Compound & Space group & System & measured & Theory & Remark & Result \\
\hline
tetragonal Pt2ZnIn & I4/mmm, no. 139 & - & - & r2SCAN+rVV10 & - & magnetic moment 0.0 μB per atom \\
LiY & Cmcm & - & - & DFT (r2SCAN) & - & density 2.91 g/cm³; energy above competing phases 35 meV/atom; cohesive energy 2.81 eV/atom; states at Fermi level 0.59 per eV per atom \\
monoclinic MnWSiS6 & P2_1/m, no. 11 & - & - & r2SCAN+rVV10 & - & density 4.29 g/cm³; energy above competing phases 32 meV/atom; cohesive energy 4.69 eV/atom \\
monoclinic GdNbSiN4 & C2/c, no. 15 & - & - & r2SCAN+rVV10 & - & largest atomic moment 6.89 μB; magnetisation 0.00 T; lead of parallel spins over the best other order -2 meV per magnetic atom \\
KLiLa5MoTc4O18 & Pc & (010) surface & - & DFT (r2SCAN) & - & surface energy 1.3 J/m² \\
rhombohedral BaSn2 & R-3m, no. 166 & - & - & DFT (r2SCAN) & - & bulk modulus 35 GPa \\
rhombohedral Y2CoSe2F4 & R3m, no. 160 & - & - & r2SCAN+rVV10 & - & largest atomic moment 2.31 μB; magnetisation 0.00 T; lead of parallel spins over the best other order -43 meV per magnetic atom \\
tetragonal NbAl & P4/mmm, no. 123 & - & - & the learned potential PET-MAD, at its own relaxed structure and not DFT's & - & volume in a learned potential, at its own relaxed structure 16.63 Å³ per atom; formation energy in a learned potential, at its own relaxed structures -0.329 eV per atom; energy above rivals in a learned potential, at its own relaxed structures 66 meV per atom \\
orthorhombic Mg3SbP & Pba2, no. 32 & - & - & r2SCAN+rVV10 & - & formation energy -0.6 eV per atom \\
orthorhombic Zr4O & Cmce, no. 64 & - & - & DFT (r2SCAN) & - & bulk modulus 124 GPa \\
monoclinic ScHf2TiFe4Sn4 & Pm, no. 6 & double counting: fixed, bands: r2scan, kelvin: 600 & - & r2SCAN+DMFT at 600 K with a fixed double counting, paramagnetic & - & paramagnet's gap by DMFT 0.0 eV; paramagnet's largest lasting local moment along one axis by DMFT 1.29 μB; largest instantaneous local moment along one axis by DMFT 2.11 μB \\
triclinic CuSO4·5H2O & P-1, no. 2 & - & - & r2SCAN+rVV10 & the magnetic order is undecided & largest atomic moment 0.77 μB; magnetisation 0.07 T; lead of parallel spins over the best other order 0.0 meV per magnetic atom \\
orthorhombic BiFe2SbO6 & Cmc2_1, no. 36 & - & - & PBEsol with ACBN0's U's & - & mean U of the most electronegative anion's p shell by ACBN0 5.3 eV \\
tetragonal CsMgMnSb2 & P4_2/mmc, no. 131 & - & - & DFT (r2SCAN) & - & largest atomic moment 4.22 μB; magnetisation 0.28 T; size of the spin polarisation at Fermi level 100 %; lead of parallel spins over the best other order 35 meV per magnetic atom \\
tetragonal MoO2F & P4/mbm, no. 127 & - & - & r2SCAN+rVV10 & - & density 4.34 g/cm³; energy above competing phases 104 meV/atom; cohesive energy 5.41 eV/atom; states at Fermi level 0.36 per eV per atom \\
paramelaconite (Cu4O3) & - & - & volume 12.09 Å³/atom (diffraction) & r2SCAN+rVV10 & - & volume 12 Å³ per atom \\
HfTiWAu & P4/nmm & - & - & DFT (r2SCAN) & - & magnetic moment 0.0 μB per atom \\
Sc4ZrN2 & P63/mmc & - & - & DFT (r2SCAN) & - & density 4.15 g/cm³; energy above competing phases 64 meV/atom; cohesive energy 5.68 eV/atom; states at Fermi level 0.56 per eV per atom \\
Bi4PoTe4Se & C2/m & - & - & rev-vdW-DF2 & - & formation energy -0.2 eV per atom \\
RbPbCl3 & Cmcm & - & - & r2SCAN+rVV10 & - & bulk modulus 24 GPa \\
rhombohedral ZnMo3N6 & R3m, no. 160 & - & - & hybrid DFT (HSE06) & - & calculated band gap 1.7 eV \\
rhombohedral CaMg2VO4 & R-3m, no. 166 & - & - & r2SCAN+U & - & magnetic moment 0.0 μB per atom \\
monoclinic Bi2Fe3O7 & P2_1, no. 4 & - & - & r2SCAN+rVV10 & - & net moment per magnetic atom with spins free to turn 0.00 μB \\
tetragonal Co3O2F4 & P4_2/mnm, no. 136 & (100) facet & - & DFT (r2SCAN) & - & surface energy 1.0 J/m² \\